Calculated properties

Compound  Symmetry  Case  Method  Remark  Result  expt.
α-Rh2As  -  tin on the arsenic site, substitution level 1/8  r2SCAN+rVV10  -  density of electronic states g(E) within roughly 0.4 eV on either side of the Fermi level 0.417 states/eV per atom  -
Hf2SSe2Te  #156  chlorine on the sulfur site, 1 in every 4, with +1.2% equibiaxial strain parallel to (0001) in the ordered crystal's frame  PBE+D3(BJ)  doubtful  density of electronic states g(E) within roughly 0.4 eV on either side of the Fermi level 0.265 states/eV per atom  -
CaLi2  I41/amd  Ba substituting for Ca, 1 in 8  PBEsol+D3(BJ)  -  density of electronic states g(E) within roughly 0.4 eV on either side of the Fermi level 0.772 states/eV per atom  -
TbYNi4  F-43m  Ag substituting for Ni, 25% Ag  PBEsol  -  density of electronic states g(E) within roughly 0.4 eV on either side of the Fermi level 1.465 states/eV per atom; spin polarization P close to the Fermi level -58.24 %; total spin moment m_s of the cell 5.793 μB; largest single-site spin moment (m_max) 5.731 μB  -
ScNbInC  #187  neutral carbon vacancy defect, 32 atoms/cell  PBEsol  -  density of electronic states g(E) within roughly 0.4 eV on either side of the Fermi level 0.476 states/eV per atom  -
Mo (molybdenum)  -  -  PBEsol  -  density of electronic states g(E) within roughly 0.4 eV on either side of the Fermi level 0.639 states/eV per atom; polarization-averaged intraband plasma energy 8.833 eV; bulk resistivity × MFP, directional mean 5.870 10⁻¹⁶ Ω m²  plasma energy = 7.46 eV (by Drude fit to optical constants); Mo (Im-3m): product of resistivity and mean free path = 7.7 10⁻¹⁶ Ω m² (film, 295 K, by Fuchs' model, Fuchs-Sondheimer fit of resistivity against thickness)
Mn2NF  R-3m  O substituting for F, 1 in 7  r2SCAN+rVV10  not the ground state  density of electronic states g(E) within roughly 0.4 eV on either side of the Fermi level 0.354 states/eV per atom; spin polarization P close to the Fermi level 11.20 %; total spin moment m_s of the cell 65.95 μB; largest single-site spin moment (m_max) 4.005 μB  -
TiAl3O6  #146  -  PBEsol  doubtful  density of electronic states g(E) within roughly 0.4 eV on either side of the Fermi level 0.337 states/eV per atom; spin polarization P close to the Fermi level 97.61 %  -
TaNbC2  P-6m2  -  LDA  doubtful  density of electronic states g(E) within roughly 0.4 eV on either side of the Fermi level 0.395 states/eV per atom  -
ThPd2Si2  #139  nickel on the palladium site, substitution level 1/10  r2SCAN  -  density of electronic states g(E) within roughly 0.4 eV on either side of the Fermi level 0.459 states/eV per atom  -
SrPtSb  #187  biaxially strained by +0.75% in the ordered crystal's own (0001) plane  PBEsol  -  density of electronic states g(E) within roughly 0.4 eV on either side of the Fermi level 0.482 states/eV per atom  -
tetragonal cesium superoxide  -  -  rSCAN  doubtful  density of electronic states g(E) within roughly 0.4 eV on either side of the Fermi level 1.334 states/eV per atom  -